First-principles data

Within PBE0, elpasolite cesium sodium iron chloride is found to have a lattice constant a of 10.438 Å. When Cs2NaFeCl6 (Fm-3m) is measured, a = 10.333 Å (X-ray powder diffraction).
iridarsenite (IrAs2) (P21/c) was studied in HSEsol, where its calculated smallest direct band-gap energy Eg,dir equals 1.70 eV.
Within vdW-DF3-opt2, Ni2HfGa (Fm-3m) is found to have a cell volume per atom of 13.8 Å³ per atom. As measured, it has a volume of 13.81 Å³/atom (diffraction).
LaFe4Sb12 (Im-3) was studied in PBE+U, where its cell volume per atom equals 25.0 Å³ per atom.